DFT results

Formula, Space group, Case, Method, Remark, Theoretical direct band gap [eV], expt.
stishovite (SiO2), -, -, PBE0, -, 7.963, "optical gap 8.75 eV (single crystal, 290 K, optical absorption threshold)"
Ge3Si3N8, "R3, no. 146", "biaxial ε_∥ = +1.6%, (0001) plane", HSE06@PBE, -, 4.381, -
HgS, "P63mc, no. 186", -, r²SCAN0, -, 1.165, HgS (P3221): band gap 2.0 eV
Ca2NH, P-3m1, -, GW (G0W0@PBE), -, 2.603, -
Ge3Si5, Cm, +1.5% uniaxial strain along [100], PBE0@PBE, -, 1.960, -
GaAlSb2, P-4m2, -, hybrid DFT (HSE06), -, 1.432, -
SrCaZr2O6, "P4/mmm, no. 123", -, hybrid DFT (HSE06), -, 4.894, -
rhombohedral BaTiO3, "R3m, no. 160", [0001] axis strained uniaxially by +2%, DFT (r2SCAN), -, 3.723, "unstrained BaTiO3 (tetragonal, P4mm): smallest direct gap 3.05 eV (single crystal, 298 K, from k^2 extrapolation, optical absorption edge)"
wurtzite GaAs, -, -, HSE06@PBE, -, 0.831, "GaAs (cubic, F-43m): band gap 1.42 eV (direct)"
cubic In2Ge2O7, -, "biaxial ε_∥ = +2.4%, (001) plane", DFT-PBEsol, -, 0.902, unstrained In2Ge2O7 (C2/m): band gap 4.43 eV
Ba4ScNbSe8, "C2/m, no. 12", -, revTPSS, doubtful: the gap is so narrow that the bands may be crossed or inverted, 0.140, -
w-BN, P63mc, -3% uniaxial strain along [0001], GW (G0W0@PBE), -, 10.34, "BN (hexagonal layered, P63/mmc): smallest direct gap 6.36 eV (film, 300 K, photocurrent excitation spectroscopy)"
AlBN2, P-6m2, -, r²SCAN+D3(BJ), -, 2.965, -
MgCdZn2S4, "P3m1, no. 156", "-3% uniaxial deformation along [0001], cell otherwise fixed", PBEsol+D3(BJ), -, 1.575, -
CsPbCl2Br perovskite, "P4/mmm, no. 123", "-3% uniaxial deformation along [100], cell otherwise fixed", GW (G0W0@PBE), -, 2.438, "unstrained CsPbCl2Br (alloy, Pnma): band gap 2.88 eV"
Ba4Zn2AsPBi2, "Cm, no. 8", "biaxial ε_∥ = +3%, (001) plane", HSE06@PBE, -, 0.850, -